Calculated properties

GGA-PBEsol run on monoclinic Tl2HSeBr (P21/m) finished: calculated VBM–CBM gap = 1.37 eV
r²SCAN run on cubic IrRhZnAl (F-43m), -2.4% biaxial strain in (110), no Poisson relaxation finished: electronic DOS in a window of about ±0.2 eV centered on the Fermi energy = 0.224 states/eV per atom, mean Fermi velocity ⟨v_F⟩ = 10.01 10⁵ m/s, E_strained − E_unstrained = 27.61 meV/atom, average in-plane stress (σ_xx + σ_yy)/2 (tensile > 0) = -14.78 GPa
GGA-PBEsol run on cubic ruthenium (Pm-3n) finished: atomic volume = 13.7 Å³/atom [expt.: Ru (P63/mmc): volume = 13.57 Å³/atom (diffraction)]
DFT-LDA run on rhombohedral K2PbHgCl6 (R3) finished: one-third of the trace of the high-frequency dielectric tensor = 3.995, orientationally averaged refractive index in the long-wavelength limit = 1.999
r²SCAN run on orthorhombic Al5PAsSb3 (Imm2), at 1 GPa (remark: without LO-TO splitting) finished: top zone-centre optical mode = 400 cm⁻¹
HISS run on rhombohedral In4AlSb5 (R3m) finished: average electron effective mass = 0.05 mₑ
r²SCAN run on trigonal CdGeTeO6 (P312) finished: formation energy per atom = -1.44 eV atom⁻¹
MACE-MPA-0+D3(BJ) (machine-learned potential) run on rhombohedral LiFeO3 (R-3) finished: B_0 = 81 GPa